Comparing methods with experiment: volume

I-AuBr
- calculated, PBEsol+D3(BJ): 25.28 Å³/atom
- calculated, r²SCAN+D3(BJ): 27.94 Å³/atom
- calculated, DFT-PBEsol: 27.89 Å³/atom
- calculated, PBE+D3(BJ): 27.99 Å³/atom
- calculated, DFT-PBE: 32.46 Å³/atom
- calculated, MACE-MPA-0+D3(BJ) (machine-learned potential): 28.64 Å³/atom
- calculated, r²SCAN+rVV10: 27.57 Å³/atom
- calculated, DFT (LDA): 25.92 Å³/atom
- lab: 27.85 Å³/atom (diffraction)

Ba5Fe4S11 (Pmn21)
- calculated, r²SCAN+rVV10: 25.67 Å³/atom
- lab: 25.83 Å³/atom (diffraction)

C4H8Cd3N6O10S2 (P21/c)
- calculated, r²SCAN+rVV10: 11.37 Å³/atom
- lab: 11.54 Å³/atom (296 K, diffraction)

cubic perovskite CsPbCl3
- calculated, PBE0: 37.14 Å³/atom
- calculated, DFT-PBE: 37.66 Å³/atom
- calculated, revPBE: 39.72 Å³/atom
- calculated, hybrid DFT (HSE06): 37.06 Å³/atom
- calculated, DFT (r2SCAN): 36.53 Å³/atom
- calculated, AM05: 36.37 Å³/atom
- calculated, DFT-PBEsol: 35.41 Å³/atom
- calculated, DFT (LDA): 33.53 Å³/atom
- lab: 35.22 Å³/atom (diffraction)

Mg2La (Fd-3m)
- calculated, DFT (r2SCAN): 28.21 Å³/atom
- calculated, SCAN: 27.89 Å³/atom
- calculated, DFT-PBE: 28.17 Å³/atom
- calculated, hybrid DFT (HSE06): 28.47 Å³/atom
- calculated, PET-OMAD-S (machine-learned potential): 27.31 Å³/atom
- calculated, DFT-PBEsol: 27.23 Å³/atom
- calculated, PET-MAD-S 1.6 (machine-learned potential): 28 Å³/atom
- calculated, DFT (LDA): 26.18 Å³/atom
- lab: 28.27 Å³/atom (diffraction)
- lab: 28.14 Å³/atom (diffraction)

LaTe2 (P4/nmm)
- calculated, DFT (r2SCAN): 32.34 Å³/atom
- calculated, DFT-PBE: 32.26 Å³/atom
- calculated, PBE+D3(BJ): 30.86 Å³/atom
- calculated, r²SCAN+rVV10: 31.82 Å³/atom
- calculated, r²SCAN+D3(BJ): 31.73 Å³/atom
- lab: 31.74 Å³/atom (diffraction)

KVO(AsO4) (Pna21)
- calculated, r²SCAN+U: 14.27 Å³/atom
- lab: 14.31 Å³/atom (150 K, diffraction)

PrNi5 (P6/mmm)
- calculated, DFT-PBE: 14.28 Å³/atom
- calculated, revPBE: 14.59 Å³/atom
- calculated, r²SCAN+D4: 13.73 Å³/atom
- calculated, vdW-DF2: 15.48 Å³/atom
- calculated, DFT (LDA): 13.13 Å³/atom
- calculated, vdW-DF3-opt2: 13.9 Å³/atom
- calculated, DFT (r2SCAN): 13.86 Å³/atom
- calculated, DFT-PBEsol: 13.15 Å³/atom
- lab: 14.17 Å³/atom (diffraction)
- lab: 14.12 Å³/atom (diffraction)

C30H10F6N2O4S2 (P21/c)
- calculated, rVV10: 10.77 Å³/atom
- calculated, HSE06+D3(BJ): 11.24 Å³/atom
- calculated, r²SCAN+D3(BJ): 10.85 Å³/atom
- lab: 11.15 Å³/atom (296 K, diffraction)

C4H6K2MoO11 (P21)
- calculated, r²SCAN+U+rVV10: 11.54 Å³/atom
- lab: 12.15 Å³/atom (296 K, diffraction)

Co(BrO4)2·6H2O (P-3m1)
- calculated, r²SCAN+rVV10: 9.65 Å³/atom
- lab: 10.53 Å³/atom (296 K, diffraction)

AuSb2H4F16 (P-1)
- calculated, r²SCAN+rVV10: 11.93 Å³/atom
- lab: 12.93 Å³/atom (diffraction)